Nb2BiSbS4 (P-3m1, #164) | PET-OMAD-S (machine-learned potential) (remark: without LO-TO splitting) | highest zone-center phonon frequency 411 cm-1
PdSeS (P21/c) | rev-vdW-DF2 (remark: without LO-TO splitting) | highest zone-center phonon frequency 404 cm-1
Mg2PCl (R3m, #160), +1.2% biaxial strain in the (0001) plane | MACE-MPA-0 (machine-learned potential) (remark: without LO-TO splitting) | highest zone-center phonon frequency 371 cm-1
Al2PSb (R3m, #160), +1% biaxial strain in the (0001) plane | LDA (remark: without LO-TO splitting) | highest zone-center phonon frequency 417 cm-1
1T-tantalum(IV) selenide | optB88-vdW (remark: without LO-TO splitting) | highest zone-center phonon frequency 250 cm-1
rhombohedral Sb (R-3m), +1.5% uniaxial strain along [11-20], other dimensions held | PET-MAD-S 1.6 (machine-learned potential) (remark: without LO-TO splitting) | highest zone-center phonon frequency 159 cm-1; vs measured: unstrained Sb (A7 (Sb-I), R-3m): highest zone-centre phonon 149.8 cm⁻¹ (300 K, Raman spectroscopy)
Al6Cu2Ni (P-3m1, #164) | PET-OMat-S (machine-learned potential) (remark: without LO-TO splitting) | highest zone-center phonon frequency 301 cm-1
AlBaSiH (P3m1, #156), -2.4% biaxial strain in the (0001) plane | PET-MAD-S 1.6 (machine-learned potential) (remark: without LO-TO splitting) | highest zone-center phonon frequency 1299 cm-1
SiGe (P63mc), -1.5% biaxial strain in the (0001) plane | PET-OMat-S (machine-learned potential) (remark: without LO-TO splitting) | highest zone-center phonon frequency 488 cm-1; vs measured: Si0.5Ge0.5 (diamond-type random alloy, Fd-3m): highest zone-centre phonon 490 cm⁻¹ (film, 300 K, Raman scattering)
HgCd5Te6 (C2/m, #12) | PET-MAD-S 1.6 (machine-learned potential) (remark: without LO-TO splitting) | highest zone-center phonon frequency 180 cm-1
Zr2SrBaSe6 (P-6m2, #187) | PBE (remark: without LO-TO splitting) | highest zone-center phonon frequency 285 cm-1
WTa3C4 (Pm-3m, #221) | PBEsol (remark: without LO-TO splitting) | highest zone-center phonon frequency 638 cm-1
CrInCN (P4/mmm, #123) | SevenNet-0 (machine-learned potential) (remark: without LO-TO splitting) | highest zone-center phonon frequency 556 cm-1
Hg2SnCdSe4 (Pmmm, #47) | PET-MAD-S 1.6 (machine-learned potential) (remark: without LO-TO splitting) | highest zone-center phonon frequency 150 cm-1
In7ScN8 (C2/m, #12) | GFN1-xTB (tight binding) (remark: without LO-TO splitting) | highest zone-center phonon frequency 558 cm-1
B2 RuSc, +3% biaxial strain in the (111) plane | r²SCAN (remark: without LO-TO splitting) | highest zone-center phonon frequency 227 cm-1